DFT results

According to evGW0, rhombohedral bismuth selenide has a theoretical band gap of 0.81 eV. Measurements on it find a band gap of 0.2 eV (trigonal layered, optical measurement).